Simulation summary

Measurements on unstrained C (diamond, Fd-3m) find a highest zone-centre phonon of 1332 cm⁻¹ (single crystal, T2g, Raman). LCBOP (force field) predicts that cubic C (Fd-3m, No. 227) ((001) in-plane biaxial strain of +1.2%) (remark: without LO-TO splitting) has a highest Γ-point phonon frequency of 1167 cm-1.

DFT (PBE) gives orthorhombic Al4As3Sb (Pmm2, No. 25) ((100) in-plane biaxial strain of -1.6%) (remark: without LO-TO splitting) a highest Γ-point phonon frequency of 369 cm-1.

PBE+D3(BJ) predicts that rhombohedral PbSnBr6 (R3, No. 146) (remark: without LO-TO splitting) has a highest Γ-point phonon frequency of 196 cm-1.

Experiment gives AlN (F-43m) a highest zone-centre phonon of 646 cm⁻¹ (film, infrared spectroscopic ellipsometry). DFT (PBEsol) predicts that wurtzite AlN (remark: without LO-TO splitting) has a highest Γ-point phonon frequency of 716 cm-1.

In the lab, SiS2 (bulk chain structure of edge-sharing tetrahedra, Ibam) shows a highest zone-centre phonon of 630 cm⁻¹ (Raman). PBE+D3(BJ) gives tetragonal SiS2 (remark: without LO-TO splitting) a highest Γ-point phonon frequency of 542 cm-1.

r2SCAN meta-GGA predicts that hexagonal ThAu2 (P6/mmm, No. 191) (external pressure of 3 GPa) (remark: without LO-TO splitting) has a highest Γ-point phonon frequency of 149 cm-1.

PET-OMat-S (machine-learned potential) gives GaAlPN (Pmm2) (remark: without LO-TO splitting) a highest Γ-point phonon frequency of 544 cm-1.

DFT (PBEsol) gives tetragonal Na2BaNI (P4/mmm, No. 123) (remark: without LO-TO splitting) a highest Γ-point phonon frequency of 282 cm-1.

SevenNet-0 (machine-learned potential) predicts that hexagonal BaZrTe3 (P63/mmc, No. 194) (remark: without LO-TO splitting) has a highest Γ-point phonon frequency of 144 cm-1.

PET-OMAD-S (machine-learned potential) gives hexagonal Ir2GaBi (P-6m2, No. 187) (remark: without LO-TO splitting) a highest Γ-point phonon frequency of 175 cm-1.

DFT (PBE) predicts that CuAu-ordered GaAlN2 (+2% biaxial strain parallel to (001), zero out-of-plane strain) (remark: without LO-TO splitting) has a highest Γ-point phonon frequency of 634 cm-1.

PET-OMat-S (machine-learned potential) predicts that tetragonal Fe2Mn3 (I4/mmm, No. 139) (remark: not the ground state; without LO-TO splitting) has a highest Γ-point phonon frequency of 269 cm-1.

r2SCAN meta-GGA gives trigonal Ga2AlAs3 (P3m1, No. 156) (remark: without LO-TO splitting) a highest Γ-point phonon frequency of 371 cm-1.

PET-OMat-S (machine-learned potential) gives monoclinic TaNb3As2P2 (Cm, No. 8) (-2.4% [010] uniaxial strain) (remark: without LO-TO splitting) a highest Γ-point phonon frequency of 393 cm-1.

PET-OMAD-S (machine-learned potential) gives a sheet of GeS (remark: without LO-TO splitting) a highest Γ-point phonon frequency of 332 cm-1.

PET-OMat-S (machine-learned potential) gives tetragonal LuTaO4 (P-4m2, No. 115) (remark: without LO-TO splitting) a highest Γ-point phonon frequency of 658 cm-1.

r2SCAN meta-GGA gives δ-TiH2 (Fm-3m) (remark: without LO-TO splitting) a highest Γ-point phonon frequency of 1322 cm-1.

SevenNet-l3i5 (machine-learned potential) gives cubic Pb2HfTiO6 (Fm-3m, No. 225) (remark: without LO-TO splitting) a highest Γ-point phonon frequency of 802 cm-1.

DFT (PBEsol) predicts that Li2ZrN2 (P-3m1) (remark: without LO-TO splitting) has a highest Γ-point phonon frequency of 628 cm-1.

PET-OMat-S (machine-learned potential) predicts that orthorhombic GeBi2SeTe3 (Imm2, No. 44) (remark: without LO-TO splitting) has a highest Γ-point phonon frequency of 221 cm-1.

As measured, GaSb (F-43m) has a highest zone-centre phonon of 226 cm⁻¹ (by Raman scattering, on a bulk sample). PET-MAD-S 1.6 (machine-learned potential) gives GaSb (I-4m2) (-2.25% uniaxial strain along [110]) (remark: without LO-TO splitting) a highest Γ-point phonon frequency of 152 cm-1.

DFT (PBE) predicts that rock-salt LaSe (Fm-3m) (remark: without LO-TO splitting) has a highest Γ-point phonon frequency of 177 cm-1.

PET-OMat-S (machine-learned potential) predicts that rhombohedral PbSi4C5 (R3m, No. 160) (remark: without LO-TO splitting) has a highest Γ-point phonon frequency of 899 cm-1.

r2SCAN meta-GGA predicts that a freestanding sheet of NbSe2 (in-plane εxx = εyy = +2.4%) (remark: without LO-TO splitting) has a highest Γ-point phonon frequency of 279 cm-1.

r2SCAN meta-GGA predicts that tetragonal Li2SrSnS4 (I-42m, No. 121) (external pressure of 2 GPa) (remark: without LO-TO splitting) has a highest Γ-point phonon frequency of 387 cm-1.

In the lab, SiC (3-layer polytype, F-43m) at ambient pressure shows a highest zone-centre phonon of 795 cm⁻¹ (Raman). DFT (PBE) predicts that 4H-SiC (P63mc) (at 15 GPa) (remark: without LO-TO splitting) has a highest Γ-point phonon frequency of 956 cm-1.

PET-OMAD-S (machine-learned potential) gives BaHfInSi2 (Cmmm) (remark: without LO-TO splitting) a highest Γ-point phonon frequency of 427 cm-1.

Experiment gives Si0.5Ge0.5 (diamond-type random alloy, Fd-3m) a highest zone-centre phonon of 490 cm⁻¹ (film, 300 K, Raman scattering). GFN1-xTB (tight binding) predicts that trigonal SiGe (P3m1, No. 156) (-1% [0001] uniaxial strain) (remark: without LO-TO splitting) has a highest Γ-point phonon frequency of 435 cm-1.

PET-OMat-S (machine-learned potential) gives hexagonal Ta2NbC3 (P-6m2, No. 187) (remark: without LO-TO splitting) a highest Γ-point phonon frequency of 669 cm-1.

rigid-ion Morse (force field) gives trigonal MgZn2O3 (P3m1, No. 156) ((0001) in-plane biaxial strain of -3%) (remark: without LO-TO splitting) a highest Γ-point phonon frequency of 732 cm-1.

PET-OMAD-S+D3(BJ) (machine-learned potential) predicts that Cd5S3Se2 (R3m) (remark: without LO-TO splitting) has a highest Γ-point phonon frequency of 301 cm-1.

DFT (PBEsol) gives rocksalt CaTe (+1% [001] uniaxial strain) (remark: without LO-TO splitting) a highest Γ-point phonon frequency of 164 cm-1.